Computed values

We ran r2SCAN, Reuss's bound, as under hydrostatic pressure on Cs₂W₃O₉(TeO₃) (P6₃, no. 173) and found that its bulk modulus is 46 GPa. We ran rev-vdW-DF2 on Ba2GdInTe5 (Cmc21) (remark: in its own antiferromagnetic order) and found that its net spin moment is 0.00 μB per atom. We ran RPA on orthorhombic barium dihydride (structure from r2SCAN relaxation) and found that its crystal cohesive energy is 2.77 eV atom⁻¹. In experiments on K3Cu3Th2S7 (Pbcn), the volume is 23.32 Å³/atom (273 K, diffraction). When K3Cu3Th2S7 (Cmcm) is calculated with revTPSS, the atomic volume is 23.6 A^3/atom. When chalcopyrite cadmium tin diarsenide is calculated with PBE0, the atomic volume is 28.3 A^3/atom. In the lab, ZnWO4 (P2/c) shows a bulk modulus of 145 GPa (wolframite, powder, high-pressure x-ray diffraction). When ZnWO4 (P2/c) is calculated with revTPSS, the bulk modulus is 155 GPa. We ran DFT-PBE on Th3P4-type La₃S₄ and found that its G (polycrystalline average) is 27.0 GPa, its orientation-averaged Young's modulus is 72.3 GPa, its orientation-averaged Poisson's ratio is 0.339, its elastic stiffness constant C11 is 108 GPa, its elastic stiffness constant C12 is 57.9 GPa and its elastic stiffness constant C13 is 57.9 GPa. In the lab, MnS (F-43m) shows an ordered moment of 5 μB (β, for Mn, 4.7 K). When beta-MnS (F-43m) is calculated with revPBE+D3 (remark: D3 may have made this false), the spin moment at the Mn site is 3.69 μ_B. When hexagonal lanthanum oxysulphide (structure from r2SCAN relaxation) is calculated with DFT-HSE06, the calculated E_g^dir is 4.42 eV. Measurements on PrLuSe3 (Cmcm) find an optical gap of 1.56 eV (at an unstated temperature, by diffuse reflectance). We ran PBEsol with ACBN0's U's on PrLuSe₃ (Cmcm, no. 63) (cell and ions relaxed in r2SCAN+rVV10) (remark: 4f levels left out) and found that its calculated bandgap is 1.25 eV. Measurements on CuCrO2 (R-3m) find an ordered moment of 2.8 μB (for Cr, give or take 0.2, the largest moment of an elliptical helix, at 5 K, by neutron diffraction, on a single crystal). When CuCrO2 (R-3m) is calculated with r2SCAN+D4, the spin moment at the Cr site is 2.40 μ_B. When chromium gallium carbide (P6₃/mmc, no. 194) is calculated with revPBE, the atomic volume is 11.4 A^3/atom. As measured, Tl3AsSe3 (R3m) has a = 9.8, c = 7.08 Å. When thallium arsenic selenide (R3m, no. 160) is calculated with r2SCANh, the cell length a is 10.059 Å and the c is 7.227 Å. As measured, Ni2Si (Pnma) has a = 5.007 Å (powder XRD at room temperature, on the paper's own axes). When Ni2Si (Pnma) is calculated with LAK, the cell length a is 5.039 Å, the b is 3.724 Å and the c is 7.081 Å. In experiments on LiIO3 (P63), a = 5.481, c = 5.171 Å (α, single crystal). When LiIO3 (P63) is calculated with DFT-HSE06, the cell length a is 5.490 Å and the c is 5.211 Å. We ran r2SCANh on KDP-type monoammonium arsenate and found that its clamped-ion dielectric permittivity ε(∞) is 2.40.